DFT results

Formula; Space group; System; experimental value; Functional; Result
Zn3Ti2Ge3; C2/m; Ga substituting for Zn (next to 2 Ge, 4 Ti and 6 Zn), 11.1% Ga; -; GGA-PBEsol; "lattice constant a 9.418 Å; b-axis length 3.724 Å; lattice constant c 7.455 Å; ⟨d⟩ from the doped site to its 12 NNs 2.795 Å; relative variation of the volume per atom 0.023 %"
ordered In0.6Al0.4P; Imm2; -; -; GGA-PBEsol; "lattice constant a 4.037 Å; b-axis length 20.17 Å; lattice constant c 5.705 Å"
GaInO3; R-3; -; -; GGA-PBEsol; "lattice constant a 5.233 Å; lattice constant c 14.07 Å; density 6.943 g/cm3; mean NN distance 1.986 Å; smallest interatomic separation 1.958 Å"
wurtzite cadmium sulphide; P6_3mc; -; a = 4.137 Å (wurtzite, 300 K); GGA-PBE; "lattice constant a 4.200 Å; lattice constant c 6.836 Å"
Co2SiO4; I41/amd; Al substituting for Si, 1 in 4; -; GGA-PBE; "lattice constant a 5.777 Å; lattice constant c 8.170 Å; ⟨d⟩ from the doped site to its 4 NNs 1.788 Å; relative variation of the volume per atom 0.945 %"
Zr6CN3; R3; F dopant on a N site (F_N) (site 3 of 3), 1 in 9; -; GGA-PBE; "lattice constant a 5.698 Å; lattice constant c 15.88 Å; ⟨d⟩ from the doped site to its 6 NNs 2.413 Å; relative variation of the volume per atom 0.912 %"
Ta3CN2; Cm; -; -; GGA-PBE; "lattice constant a 5.216 Å; b-axis length 9.221 Å; lattice constant c 2.935 Å"
ordered Hf0.25Zr0.25Ti0.5Si; Pm; As dopant on a Si site (As_Si) (site 3 of 4), 12.5% As; -; GGA-PBE; "lattice constant a 5.167 Å; b-axis length 3.749 Å; lattice constant c 6.775 Å; ⟨d⟩ from the doped site to its 9 NNs 2.690 Å; relative variation of the volume per atom 0.851 %"
thorium monosilicide (ThSi); Pnma; Sc dopant on a Th site (Sc_Th), 1 in 16; -; r²SCAN; "lattice constant a 7.949 Å; b-axis length 4.107 Å; lattice constant c 5.895 Å; ⟨d⟩ from the doped site to its 7 NNs 3.019 Å; relative variation of the volume per atom -1.379 %"
BiSb3Te6; Cm; Si dopant on a Sb site (Si_Sb) (site 3 of 3), 1 in 9; -; PBE+D3(BJ); "lattice constant a 7.376 Å; b-axis length 4.255 Å; lattice constant c 20.17 Å; ⟨d⟩ from the doped site to its 6 NNs 2.894 Å; relative variation of the volume per atom -2.052 %"
ordered Hf0.5Zr0.5O2; P-4m2; Ti dopant on a Zr site (Ti_Zr), 1 in 4; -; GGA-PBEsol; "lattice constant a 3.578 Å; lattice constant c 5.059 Å; ⟨d⟩ from the doped site to its 4 NNs 1.879 Å; relative variation of the volume per atom -1.822 %"
ordered WSe1.25S0.75; Cm; P dopant on a S site (P_S) (site 1 of 3), 1 in 6; -; PBE+D3(BJ); "lattice constant a 25.41 Å; b-axis length 3.243 Å; lattice constant c 5.606 Å; ⟨d⟩ from the doped site to its 3 NNs 2.406 Å; relative variation of the volume per atom -0.682 %"
Ni2SeTe; P4mm; -; -; PBE+D3(BJ); "lattice constant a 3.624 Å; lattice constant c 5.498 Å; density 7.451 g/cm3; mean NN distance 2.397 Å; mean interlayer spacing ⟨d⟩ 5.498 Å"
TaSiC2; P3m1; -; -; GGA-PBE; "lattice constant a 3.217 Å; lattice constant c 5.551 Å"
CoWP; Pnma; Ni dopant on a Co site (Ni_Co), 1 in 8; -; GGA-PBE; "lattice constant a 5.785 Å; b-axis length 3.755 Å; lattice constant c 6.764 Å; ⟨d⟩ from the doped site to its 4 NNs 2.292 Å; relative variation of the volume per atom 0.250 %"
VMnB2; Amm2; -; -; GGA-PBEsol; "lattice constant a 2.922 Å; b-axis length 2.986 Å; lattice constant c 7.729 Å; density 6.279 g/cm3; mean NN distance 1.975 Å; smallest interatomic separation 1.772 Å"
ordered In0.5Al0.5As0.5Sb0.5; R3m; Ga dopant on an In site (Ga_In), 1 in 7; -; GGA-PBE; "lattice constant a 4.373 Å; lattice constant c 21.32 Å; ⟨d⟩ from the doped site to its 4 NNs 2.586 Å; relative variation of the volume per atom -1.471 %"
BiSbTe3; R3m; -; -; PBE+D3(BJ); "lattice constant a 4.330 Å; lattice constant c 30.07 Å; density 7.280 g/cm3; mean NN distance 3.063 Å; mean interlayer spacing ⟨d⟩ 10.02 Å"
ordered ZnS0.75Se0.25; Amm2; -; -; r²SCAN; "lattice constant a 3.860 Å; b-axis length 7.721 Å; lattice constant c 10.92 Å"
Pb2SSe; P2/m; -; -; GGA-PBEsol; "lattice constant a 7.349 Å; b-axis length 4.244 Å; lattice constant c 10.40 Å; density 8.072 g/cm3; mean NN distance 2.981 Å; cell angle beta (conventional cell) 90.00 degrees"
Ta6SnPb; Pm-3; Ga dopant on a Pb site (Ga_Pb), 1 in 4; -; GGA-PBEsol; "lattice constant a 5.267 Å; ⟨d⟩ from the doped site to its 12 NNs 2.863 Å; relative variation of the volume per atom -1.042 %"
MnP-type platinum monogermanide; Pnma; -; a = 5.732, b = 3.701, c = 6.088 Å (diffraction, on the paper's own axes); GGA-PBEsol; "lattice constant a 5.755 Å; b-axis length 3.696 Å; lattice constant c 6.087 Å"
CoNiGeSi3; R3m; -; -; GGA-PBE; "lattice constant a 3.861 Å; lattice constant c 19.02 Å"
Mo2Se3Te; P3m1; Sb substituting for Te, 1 in 4; -; PBE+D3(BJ); "lattice constant a 3.321 Å; lattice constant c 12.96 Å; ⟨d⟩ from the doped site to its 3 NNs 2.784 Å; relative variation of the volume per atom -0.684 %"